Simulation summary

With r2SCAN+U, we obtain for BaFeF4 in Cmc21 a crystal density of 4.88 g/cc and an E_compound − E_competing phases of -4 meV per atom. In experiments on it, the density is 4.74 g/cm³. With r2SCAN+DMFT at 600 K with J = 0.95 eV and a fixed double counting, paramagnetic, we obtain for the manganese iron silicide Mn3Fe2Si3 in P6_3/mcm (j: 0.95, double counting: fixed, kelvin: 600) a paramagnetic DMFT band gap of 0.0 eV, a largest dynamically screened local magnetic moment along a single axis in the paramagnetic phase (DMFT) of 2.60 μB and a max. local √⟨m_z²⟩ (DMFT) of 3.03 μB. Calculations on InCaO2Cl in C2/m with r²SCAN yield a B0 of 58 GPa. Calculations on Ba3SrMg2Si4O14 in Cm with diffusion Monte Carlo on cohesion (with LDA's fixed nodes) yield a cohesive energy E_coh from diffusion quantum Monte Carlo of 6.09 eV atom⁻¹. With r²SCAN, we obtain for the calcium silver arsenide CaAgAs in P-62m a cell volume per atom of 21.3 A^3/atom. Experimentally, it has a volume of 21.32 Å³/atom (diffraction). With r2SCAN, at 300 K with vibrations, we obtain for Ruddlesden-Popper barium orthostannate a phonon-corrected volume V at 300 K from the r2SCAN meta-GGA of 16.65 A^3/atom. When Ba2SnO4 (I4/mmm) is measured, the volume is 16.17 Å³/atom (diffraction). Calculations on Zn2SeS in R3m with r²SCAN yield a calculated energy gap of 2.03 eV. Calculations on Ta3Ga2N in P4132 with r²SCAN yield a magnetic moment of 0.00 μB/atom. Calculations on a (001)-oriented scheelite-type sodium perrhenate surface with r²SCAN yield a specific surface energy of 0.25 J/m^2. Calculations on the (230) surface of Ag2CdSiS4 in Pmn21 with r2SCAN+rVV10 (remark: perhaps lowered by a distortion) yield a specific surface energy of 0.43 J/m^2. Calculations on stibnite antimony sulfide in Pnma with r2SCAN+rVV10 yield a cell volume per atom of 24.7 A^3/atom. Experimentally, Sb2S3 (Pnma) has a volume of 24.36 Å³/atom (diffraction). Calculations on AlB2-type yttrium diboride with r²SCAN yield a mean energy for a set of vacant lattice sites of 2.49 eV. Calculations on CdKGeAs2 in P-1 (start: r²SCAN) with GW (G0W0 from r2SCAN) yield a calculated energy gap of 1.47 eV. Calculations on the nickel vanadium oxide NiV9O15 in P-1 with r2SCAN+U yield a cell volume per atom of 10.1 A^3/atom. Calculations on the (100) surface of LiHgPS4 in I-4 with r²SCAN yield a VBM depth below vacuum of 6.32 eV. Calculations on intermetallic Fe3Ru in P-6m2 with r²SCAN yield a crystal density of 8.82 g/cc, an E_compound − E_competing phases of 190 meV per atom, an atomisation energy per atom of 4.88 eV atom⁻¹ and a total DOS at the Fermi energy of 0.94 per eV per atom.